{"formula": "Ca₂TiReO₆", "sg": "P2₁/c", "xc": "hybrid DFT (HSE06)", "energy of formation [eV/atom]": -2.72}
{"formula": "LaO", "sg": "P-3m1", "xc": "DFT (PBE)", "energy of formation [eV/atom]": -2.76}
{"formula": "Li₅Fe₂H₁₃", "sg": "R3̄", "xc": "DFT (PBE)", "energy of formation [eV/atom]": -0.16}
{"formula": "TcAl₂", "sg": "I4/mmm", "xc": "DFT (r2SCAN)", "energy of formation [eV/atom]": -0.46}
{"formula": "SrLaCuFeO₅", "sg": "Pmmm", "xc": "r2SCAN+U", "energy of formation [eV/atom]": -2.44}
{"formula": "sodium hydroxide (NaOH)", "sg": "Pbcm", "xc": "r2SCAN+rVV10", "energy of formation [eV/atom]": -1.47, "observed": "NaOH (Cmcm): formation enthalpy -425.8 kJ/mol (powder, 298.15 K, solution calorimetry in water)"}
{"formula": "CsCr₅Te₃Se₅", "sg": "Cm", "xc": "DFT (r2SCAN)", "energy of formation [eV/atom]": -0.81}
{"formula": "LiEu₄B₃N₆", "sg": "Im3̄m", "xc": "DFT (PBE)", "energy of formation [eV/atom]": -1.09}